First-principles data

crystal  symmetry  expt.  method  result
CaPdF6  Fm-3m  CaPdF6 (R-3): volume = 14.18 Å³/atom (diffraction)  PBEsol  V/N 18 Å^3/atom
hexagonal WN2  P-6m2  -  HSE06  calculated band gap 1.7 eV
triclinic Mg2Si3GeO10  P-1  -  r2SCAN  directional harmonic mean hole mass ⟨1/mh*⟩⁻¹ 2.995 m_0
B2PAs  Pmc21  -  PBEsol  V/N 12 Å^3/atom